an estimate of Ce³⁺'s light (r²SCAN+U ΔSCF and a learned potential's force constants, scaled to measurement) gives Ba4Mg(CN2)4F2 in P21/c an estimated Ce³⁺ 5d→4f emission energy of 3.34 eV.

r²SCANh gives V2UO6 in P-31m, No. 162 a volume per atom of 11 A^3/atom.